First-principles data

PET-OMat-S+D3(BJ) (machine-learned potential) gives wurtzite AlN in P63mc (-1% biaxial strain in the (0001) plane) an E_strained − E_unstrained of 3.140 meV per atom and an average in-plane stress (tensile positive) of -4.952 GPa.

revTPSS gives CaZn2As2 in No. 164 (on the lattice of CaZn2P2) a harmonic mean of the directional hole effective masses of 0.170 m_e.

PET-OMat-S (machine-learned potential) gives In2AlPSb2 in No. 119 a lowest zone-center optical phonon frequency (negative if imaginary) of 46.36 cm⁻¹, a κl,avg (300 K) of 14.35 W/m-K, a lattice thermal conductivity perpendicular to the c axis at 300 K of 16.13 W/m-K and an average κL at 300 K (isotopically pure) of 14.46 W/m-K.

PBE+SOC gives cubic zinc telluride an electron effective mass of 0.08 m_e. Experimentally, it has an electron mass of 0.13 m_e.

PET-OMAD-S (machine-learned potential) gives ordered Mg0.5Zn0.5O in No. 166 (-0.8% uniaxial strain along [1-100]) (remark: without LO-TO splitting) a top zone-centre optical mode of 537 cm⁻¹.

GFN1-xTB (tight binding) predicts that wurtzite silicon carbide has a lowest zone-center optical phonon frequency (negative if imaginary) of 232.6 cm⁻¹.

DFT-PBEsol predicts that rock-salt niobium carbide in No. 225 (-1.6% biaxial strain in the (001) plane) has a cell volume per atom of 10.7 Å³/atom. In the lab, unstrained NbC (Fm-3m) shows a volume of 11.16 Å³/atom (diffraction).

PBE+D3 gives barium monosilicide (BaSi) in No. 63 a cell volume per atom of 30.7 Å³/atom. As measured, it has a volume of 30.97 Å³/atom (diffraction).

DFT (LDA) gives YSc2InN4 in No. 65 (remark: doubtful: it includes the strain energy of another functional's geometry) a formation energy per atom of -1.60 eV atom⁻¹.

PET-OMAD-S (machine-learned potential) gives ordered Zn0.5Hg0.5Te in No. 115 a transverse elastic wave velocity in the polycrystal of 1.542 km s⁻¹ and a Debye temperature ΘD from the average sound velocity of 163.8 K.

DFT (r2SCAN) predicts that NaIn2 in No. 227 has a ρ(300 K) of 33.1 μΩ-cm.

DFT (r2SCAN) predicts that LiNiBC in No. 129 has a DOS within ~0.2 eV of EF of 0.623 states/eV per atom.